Calculated properties

- rhombohedral GaIn4PSb4 [R3m]: LDA D(E) averaged from about 0.2 eV below to about 0.2 eV above EF 0.092 states/eV per atom
- B2 FeRh [Pm-3m]: LDA D(E) averaged from about 0.2 eV below to about 0.2 eV above EF 1.296 states/eV per atom, mean magnitude of the group velocity on the Fermi surface 2.930 10⁵ m/s, near-EF spin polarization -52.80 %, Hill-averaged shear modulus GH 77.84 GPa, Young's modulus E in the Hill approximation 208.7 GPa, elastic stiffness coefficient c11 271.4 GPa [experiment: Young's modulus = 170 GPa (measured Young's modulus)]
- tetragonal BiNiPdSbSr [P4/nmm]: SCAN D(E) averaged from about 0.2 eV below to about 0.2 eV above EF 0.512 states/eV per atom
- tetragonal Ni2PdRhSi2 [P4mm]: LDA D(E) averaged from about 0.2 eV below to about 0.2 eV above EF 0.337 states/eV per atom
- monoclinic Ge4Ir2NiPt [Pm]: PBEsol D(E) averaged from about 0.2 eV below to about 0.2 eV above EF 0.216 states/eV per atom
- PtNi4Al5 [P4/m]: WC+SOC D(E) averaged from about 0.2 eV below to about 0.2 eV above EF 0.389 states/eV per atom
- hexagonal AuHgSc [P-62m]: r2SCAN D(E) averaged from about 0.2 eV below to about 0.2 eV above EF 0.667 states/eV per atom
- orthorhombic BiSb3Ti2 [Fmm2], (001) biaxial strain, ε = +1%: r2SCAN D(E) averaged from about 0.2 eV below to about 0.2 eV above EF 0.303 states/eV per atom, strain energy 2.164 meV atom⁻¹, average in-plane normal stress (+ tensile, − compressive) 1.653 GPa
- Mn4VFeSn2N2 [I4/mmm], on the lattice of Mn4VFeGe2N2: r2SCAN D(E) averaged from about 0.2 eV below to about 0.2 eV above EF 0.505 states/eV per atom, near-EF spin polarization -30.78 %, largest on-site spin moment 1.931 μB
- tetragonal HfNbZn6 [P4/mmm]: HSE06 D(E) averaged from about 0.2 eV below to about 0.2 eV above EF 0.392 states/eV per atom
- orthorhombic PdSn4 [Ccce], under uniaxial strain of +2% in the [100] direction: WC (remark: doubtful) D(E) averaged from about 0.2 eV below to about 0.2 eV above EF 0.417 states/eV per atom
- cubic NTiY3 [Pm-3m]: LDA D(E) averaged from about 0.2 eV below to about 0.2 eV above EF 1.508 states/eV per atom, near-EF spin polarization 11.72 %, largest on-site spin moment 0.894 μB
- orthorhombic Au3Zr [Pmmn], (010) biaxial strain, ε = +1.5%: r2SCAN D(E) averaged from about 0.2 eV below to about 0.2 eV above EF 0.501 states/eV per atom, strain energy 4.818 meV atom⁻¹, average in-plane normal stress (+ tensile, − compressive) 2.916 GPa
- trigonal BaCdCu2P2 [P-3m1]: HSE06 D(E) averaged from about 0.2 eV below to about 0.2 eV above EF 0.036 states/eV per atom
- monoclinic Hf2S4Se2Ta [Cm]: r²SCAN+D3(BJ) D(E) averaged from about 0.2 eV below to about 0.2 eV above EF 0.299 states/eV per atom
- orthorhombic FePd2Se2 [Ibam]: PBEsol D(E) averaged from about 0.2 eV below to about 0.2 eV above EF 0.512 states/eV per atom, near-EF spin polarization -8.68 %, largest on-site spin moment 0.214 μB
- Hf2TiTe6 [C2/m]: TM D(E) averaged from about 0.2 eV below to about 0.2 eV above EF 0.330 states/eV per atom
- marcasite-type nickel diarsenide, (001) biaxial strain, ε = +0.75%: r²SCAN+rVV10 D(E) averaged from about 0.2 eV below to about 0.2 eV above EF 0.380 states/eV per atom, strain energy 1.056 meV atom⁻¹, average in-plane normal stress (+ tensile, − compressive) 1.411 GPa
- wurtzite MnTe [P63mc], +2% biaxial strain in the (10-10) plane: WC (remark: not the ground state) D(E) averaged from about 0.2 eV below to about 0.2 eV above EF 0.579 states/eV per atom, mean magnitude of the group velocity on the Fermi surface 1.264 10⁵ m/s, near-EF spin polarization -75.50 %, largest on-site spin moment 4.315 μB [experiment: unstrained MnTe (NiAs type, P63/mmc): ordered moment = 5 μB (for Mn)]
- monoclinic GaPW [C2], (001) biaxial strain, ε = +4.5%: WC D(E) averaged from about 0.2 eV below to about 0.2 eV above EF 0.332 states/eV per atom
- orthorhombic CMoNTi3 [Amm2]: PBEsol D(E) averaged from about 0.2 eV below to about 0.2 eV above EF 0.524 states/eV per atom
- tetragonal AgZn5 [P4/mmm]: OFR2 D(E) averaged from about 0.2 eV below to about 0.2 eV above EF 0.268 states/eV per atom
- tetragonal As4CaIr4La [P4/mmm]: vdW-DF-cx D(E) averaged from about 0.2 eV below to about 0.2 eV above EF 0.513 states/eV per atom
- tetragonal Cl2F2KTi [P4/mmm]: LDA D(E) averaged from about 0.2 eV below to about 0.2 eV above EF 0.438 states/eV per atom, near-EF spin polarization 97.48 %, largest on-site spin moment 0.903 μB